First-principles data

## La2BiSbO8 [I-4, tetragonal]
SevenNet-0 (machine-learned potential) results
formation energy: -2.18 eV/atom

## scheelite LuVO4, lanthanum on the vanadium site, doped with 25% lanthanum
r²SCAN+D3(BJ)-ATM results
calculated widest gap near the Fermi level: 1.490 eV
calculated gap between filled and empty levels: 0.977 eV
expt.: LuVO4 (I41/amd): optical gap = 3.76 eV (at an unstated temperature, by optical absorption, on a single crystal)

## Cu2In [Fd-3m], Ga substituting for In, 1 in 8
HSE results
substitution energy: 0.22 eV

## V6RuCo [Pm-3], Cu substituting for Co, 1 in 4
HSE results
substitution energy: 0.33 eV

## HAlTeO5 [C2/c, monoclinic]
GGA-PBEsol results
shear modulus (Hill average): 39.24 GPa
Young's modulus (Hill average): 97.88 GPa
Poisson's ratio (Hill average): 0.247
longitudinal speed of sound in a polycrystal: 5.260 km/s
transverse speed of sound in a polycrystal: 3.047 km/s
elastic Debye temperature: 445.1 K

## Fe5Si3 [Cmmm, orthorhombic]
LDA results
magnetic moment: 0.47 μB/atom
expt.: Fe5Si3 (D8_8 (Mn5Si3 type), P63/mcm): saturation moment per atom = 0.606 μB (0 K)

## NbPtSi [Pnma], (110) surface, 4.9 Å film
HSE results
density of states within about 0.2 eV of the Fermi level: 0.333 states/eV per atom

## Ta2WSn [Ama2]
MACE-MPA-0 (machine-learned potential) results
transverse speed of sound in a polycrystal: 2.228 km/s
elastic Debye temperature: 285.3 K

## Zr2B [R3m, rhombohedral], neutral vacant zirconium site (site 1 of 4), supercell of 24 atoms
r²SCAN results
mean outward shift of the defect site's first shell of neighbours: -0.014 Å
largest shift of a host atom: 0.049 Å

## La6CuSe5 [C2/m]
SG4 results
density of states within about 0.4 eV of the Fermi level: 0.659 states/eV per atom

## Pb2HfTiO6 [Cm, monoclinic], neutral vacant oxygen site (site 4 of 4), relative to the pure elements, supercell of 30 atoms
HSE results
remark: doubtful: it includes the strain energy of another functional's geometry
formation energy: 5.32 eV

## HfTiGe4 [C2/m]
PET-OMat-S (machine-learned potential) results
remark: without LO-TO splitting
highest zone-center phonon: 235 cm-1